[PET-OMat-S (machine-learned potential)] zinc-blende HgSe in F-43m, -1% biaxial strain in the (111) plane: average volume per atom = 30.4 Å^3/atom; vs experiment: unstrained HgSe (F-43m): volume = 28.07 Å³/atom (diffraction)
[PBEsol] Zr₃GeO₈ in No. 47: lowest Γ-point phonon frequency excluding acoustic modes (imaginary reported as negative) = 65.60 cm^-1, average ε∞ = 5.191, n∞ (orientational average) = 2.278
[PBEsol] CaY₂Te₃ in No. 164: calculated E_gap = 0.00 eV
[r2SCAN] ZrMo2O8 in C2/c: calculated minimum direct energy gap = 3.398 eV